Task: estimate the DFT (LDA) result for Al2 Ba1 Ga2 Sr1 in #99.
Answer: N(E) within ~0.4 eV of E$_{F}$ 0.377 states/eV per atom

Q: What does DFT (LDA) give for a sheet of VSe2 in P-6m2 (1 layer)?
A: The N(E) within ~0.2 eV of E$_{F}$ is 0.633 states/eV per atom, the spin polarization near the Fermi level is -6.78 % and the largest local magnetic moment (spin contribution) is 0.747 Bohr magnetons.

Task: estimate the DFT (r2SCAN) result for S substituting for N in tetragonal ADA (H$_{6}$AsNO$_{4}$) (1 in 4) (remark: doubtful: the cell's symmetry or starting geometry may have kept it from a lower structure).
Answer: doped-site bond distance d$_{avg}$, averaged over the 4 nearest neighbours 1.785 Å and ΔV/V (per-atom volumes) 6.715 %

Q: What does DFT (r2SCAN) give for Hf1 Pt1 Zn1 in #11?
A: The atomic volume is 17.0 Å³/atom.

Task: estimate the hybrid DFT (HSE06) result for Be substituting for Fe in L12 Fe$_{3}$Ge (1 in 24) (remark: doubtful).
Answer: M$_{tot}$ per cell 65.04 Bohr magnetons

Task: estimate the DFT-PBEsol result for a neutral Ge vacancy (site 1 of 5) in Ge11 Sn1 in #21 (24-atom cell).
Answer: N(E) within ~0.4 eV of E$_{F}$ 0.253 states/eV per atom

Task: estimate the hybrid DFT (HSE06) result for Cd substituting for Bi in a sheet of Bi2 In2 Sb2 Te9 (1 in 4) (remark: doubtful).
Answer: workfunction 5.37 eV

Task: estimate the DFT-PBEsol result for a (11-20) film of YbHg2 (about 10 Å thick, with Mg for the outermost Hg) (remark: doubtful).
Answer: N(E) within ~0.2 eV of E$_{F}$ 1.637 states/eV per atom

Q: What does PET-OMat-S (machine-learned potential) give for Co6 Fe5 Si1 in #71?
A: The bulk modulus is 159 GPa.

Task: estimate the DFT (r2SCAN) result for a (010)-oriented surface of As2 Ga3 P1 in #9 (17.8 Å film).
Answer: ionization potential 5.24 eV

In experiments on Ti2N (P42/mnm), the formation enthalpy is -397.4 kJ/mol (handbook value quoted as experimental).
Q: What does BEEF-vdW give for epsilon-Ti$_{2}$N in #136 (remark: doubtful: it includes the strain energy of another functional's geometry)?
A: The E$_{form}$ is -1.26 eV per atom.

Task: estimate the DFT-PBEsol result for Ge1 Hf5 Sn2 Zr1 in #38.
Answer: calculated band gap 0.00 eV

Task: estimate the DFT (r2SCAN) result for Sr2Cu3ZnSn4 in C222.
Answer: N(E) within ~0.4 eV of E$_{F}$ 0.332 states/eV per atom

Q: What does DFT-PBEsol give for Fe5Ni6Ga in C2/m?
A: The atomic volume is 10.9 Å³/atom.

Q: What does DFT-PBEsol give for Ir substituting for Co (site 1 of 4) in Fe6Co4PtNi in P4mm (12.5% Ir)?
A: The N(E) within ~0.4 eV of E$_{F}$ is 0.987 states/eV per atom, the spin polarization near the Fermi level is -59.59 %, the M$_{tot}$ per cell is 48.65 Bohr magnetons and the largest local magnetic moment (spin contribution) is 2.910 Bohr magnetons.

Task: estimate the r2SCAN+D3(BJ)-ATM result for a neutral Au interstitial in Pd3Au8 in C2/m (33-atom cell).
Answer: N(E) within ~0.4 eV of E$_{F}$ 0.308 states/eV per atom

Q: What does DFT (LDA) give for a (001)-oriented surface of Al2 Co1 Hf1 in #63 (13.2 Å film)?
A: The N(E) within ~0.2 eV of E$_{F}$ is 0.486 states/eV per atom.

Task: estimate the hybrid DFT (HSE06) result for a (010)-oriented surface of O7 Ti2 V2 in #12 (12.8 Å film) (remark: doubtful).
Answer: calculated band gap 0.51 eV

Task: estimate the SCAN+rVV10 result for the (100) surface of Al5P4Sb in I-4 (8.8 Å film).
Answer: ionization potential 4.90 eV

Task: estimate the hybrid DFT (HSE06) result for C1 Mo1 V1 in #156.
Answer: N(E) within ~0.4 eV of E$_{F}$ 0.396 states/eV per atom

Task: estimate the DFT (r2SCAN) result for a neutral Co-on-Ru antisite defect (site 2 of 2) in Al6 Co1 Ni2 Ru3 in #139 (24-atom cell, from the pure elements).
Answer: formation enthalpy 0.71 eV

Task: estimate the rSCAN result for NbWAl6 in C2/m.
Answer: N(E) within ~0.4 eV of E$_{F}$ 0.369 states/eV per atom

Q: What does hybrid DFT (HSE06) give for a (110)-oriented surface of zircon-type ScAsO$_{4}$ (9.5 Å film)?
A: The calculated band gap is 5.32 eV.

Task: estimate the DFT (r2SCAN) result for Au substituting for Mg in geikielite (MgTiO$_{3}$) in #148 (1 in 8).
Answer: M$_{tot}$ per cell 1 Bohr magnetons and largest local magnetic moment (spin contribution) 0.496 Bohr magnetons

Task: estimate the r2SCAN+rVV10 result for the (100) surface of BaCo2Ga5 in Immm (6.1 Å film).
Answer: surface energy σ 1.28 J/m²

Q: What does DFT (LDA) give for P substituting for Te in Hg1 Te1 in #216 (1 in 16)?
A: The ΔE$_{sub}$ is 0.78 eV.

Task: estimate the r2SCAN+SOC result for a (10$\bar{1}$0)-oriented surface of Au5 Cu1 Sn6 in #162 (19.3 Å film) (remark: doubtful).
Answer: N(E) within ~0.2 eV of E$_{F}$ 0.399 states/eV per atom

Q: What does DFT (r2SCAN) give for Pt5 Rh2 in #12?
A: The closest atom–atom distance is 2.723 Å.

Task: estimate the DFT (r2SCAN) result for a (10$\bar{1}$1)-oriented surface of AlB2-type ScB$_{2}$ (4.3 Å film).
Answer: mean nearest-neighbour (NN) spacing 1.962 Å, height difference between the highest and lowest nuclei in the film 2.413 Å and closest atom–atom distance 1.734 Å

Q: What does HSEsol give for a (11$\bar{2}$0)-oriented surface of Mg1 N1 Sc2 in #194 (6.4 Å film)?
A: The N(E) within ~0.2 eV of E$_{F}$ is 0.732 states/eV per atom.

Q: What does hybrid DFT (HSE06) give for As substituting for O in Fe3O4 in I41/amd (1 in 16) (remark: doubtful: the run may have ended in a false, metastable or unconverged electronic or spin state)?
A: The N(E) within ~0.4 eV of E$_{F}$ is 0.120 states/eV per atom, the spin polarization near the Fermi level is -35.41 % and the M$_{tot}$ per cell is 51.99 Bohr magnetons.

Q: What does DFT (r2SCAN) give for Bi1 Mg5 in #155?
A: The a-axis lattice constant is 5.566 Å, the length of lattice vector c is 16.00 Å, the mass per unit volume is 3.835 g cm⁻³, the mean nearest-neighbour (NN) spacing is 3.205 Å and the closest atom–atom distance is 3.197 Å.